First-principles data

In experiments on CoI2 (P-3m1), a = 3.96, c = 6.65 Å (CdI2 type). We ran HSE06+D3 on alpha-cobalt diiodide (remark: D3 may have made this false) and found that its lattice constant a is 3.989 Å and its lattice constant c is 6.443 Å.
Measurements on B6BrK3O10 (R3m) find a = 10.125, c = 8.869 Å (296 K, diffraction). When B₆BrK₃O₁₀ in R3m is calculated with HSE06+D3, the lattice constant a is 10.054 Å and the lattice constant c is 8.777 Å.